Computed values

Within r2SCAN, the (11-20) surface of RbLiGeF6 (P312, no. 149) (10.4 Å film) is found to have a calculated VBM–CBM gap of 4.14 eV.

The (11-20) surface of MoRuGe (P-6m2, no. 187) (8.4 Å film) was studied in HSE06, where its calculated VBM–CBM gap equals 0.00 eV.

Within N12, Cd4Zn6Te3SSe6 (Pm) (remark: doubtful: so small a gap may close between the k-points) is found to have a calculated VBM–CBM gap of 0.02 eV.

Within B3LYP, Hf2PtSe4TeS (Cm) is found to have a calculated VBM–CBM gap of 1.28 eV.

The (100) surface of NaAgN2O4 (Fdd2) (9.6 Å film) was studied in PBEsol, where its calculated VBM–CBM gap equals 2.09 eV.

A (001)-oriented film of Sc3GeS2 (about 11 Å thick ({110} on the underlying cubic axes), with Y for the outermost Sc) was studied in TM, where its calculated VBM–CBM gap equals 0.00 eV.

The (11-20) surface of Al2B2P3Sb (R3m, no. 160) (3.7 Å film) was studied in HSE06, where its calculated VBM–CBM gap equals 1.31 eV.

Within HSE06, the (100) surface of TaNbN2 (Imm2) (4.3 Å film) is found to have a calculated VBM–CBM gap of 0.00 eV.

Within rev-vdW-DF2, the (010) surface of BaS2 (C2/c) (9.4 Å film) is found to have a calculated VBM–CBM gap of 1.70 eV. Experiment gives BaS2 (C2/c) a band gap of 2.72 eV (nanostructure, diffuse reflectance).

FrRbCu2Te2 (Cm, no. 8) was studied in HSE06, where its calculated VBM–CBM gap equals 1.22 eV.

A (100)-oriented film of SnTe5 (about 11 Å thick, with Se for the outermost Te) was studied in HSEsol+SOC, where its calculated VBM–CBM gap equals 0.00 eV.

MgGeSbAs (I212121, no. 24) was studied in r2SCAN, where its calculated VBM–CBM gap equals 0.69 eV.

The (010) surface of Pt2B (Fddd) (10.7 Å film) was studied in MS1, where its calculated VBM–CBM gap equals 0.00 eV.

Co4PtNi4 (I4/mmm, no. 139) was studied in r²SCAN+rVV10, where its calculated VBM–CBM gap equals 0.00 eV.

Within r²SCAN+SOC, the (010) surface of ordered CdS0.25Se0.75 (C2/m, no. 12) (3.9 Å film) is found to have a calculated VBM–CBM gap of 1.33 eV.

MgPb7Se8 (C2/m, no. 12) was studied in PBEsol, where its calculated VBM–CBM gap equals 0.41 eV.

Within HSE06, ordered Zr4Zn1.5Cd0.5O (P1, no. 1) is found to have a calculated VBM–CBM gap of 0.00 eV.

A (110) film of BaSr2Zn (about 8 Å thick (on the ordered crystal's own axes), with K for the outermost Ba) was studied in HSE12s+SOC, where its calculated VBM–CBM gap equals 0.00 eV.

La2Y2Hf3 (Amm2, no. 38) was studied in PBEsol, where its calculated VBM–CBM gap equals 0.00 eV.

Within PBEsol, a (110)-oriented film of Y3ScIn4 (about 10 Å thick, with Ga for the outermost In) is found to have a calculated VBM–CBM gap of 0.00 eV.

Within vdW-DF-cx, half-Heusler CaAuBi is found to have a calculated VBM–CBM gap of 0.00 eV.

The (010) surface of Ni2CuAl4 (Amm2, no. 38) (5.5 Å film) was studied in HSE06, where its calculated VBM–CBM gap equals 0.00 eV.

The (100) surface of CaCo2Si2 (I4/mmm, no. 139) (11.5 Å film) was studied in HSEsol, where its calculated VBM–CBM gap equals 0.00 eV.

TaRh2Zn (I4/mmm, no. 139) was studied in HSE06, where its calculated VBM–CBM gap equals 0.00 eV.

Within HSE06, the (110) surface of MgScRhZn (F-43m, no. 216) (11.3 Å film) is found to have a calculated VBM–CBM gap of 0.00 eV.

The (010) surface of WMo (Cmme) (8.9 Å film) was studied in PBEsol, where its calculated VBM–CBM gap equals 0.00 eV.

Within rVV10, a sheet of BiSb5SeTe8 (Cm) (2 layers) is found to have a calculated VBM–CBM gap of 0.34 eV.

Within HISS, the (001) surface of ZrCuGe (Pnma, no. 62) (14.6 Å film) is found to have a calculated VBM–CBM gap of 0.00 eV.

Within LDA, the (11-20) surface of RuTlF6 (R-3m, no. 166) (7.7 Å film) is found to have a calculated VBM–CBM gap of 0.76 eV.

Within HSE06, the (010) surface of In5NP2As2 (Cm, no. 8) (6.1 Å film) is found to have a calculated VBM–CBM gap of 1.52 eV.

Within HSE06, the (100) surface of Ti2Pd3 (Cmcm, no. 63) (7.0 Å film) is found to have a calculated VBM–CBM gap of 0.00 eV.

A (100) film of Rh2Ge (about 11 Å thick, with Au for the outermost Rh) was studied in HSE06, where its calculated VBM–CBM gap equals 0.00 eV.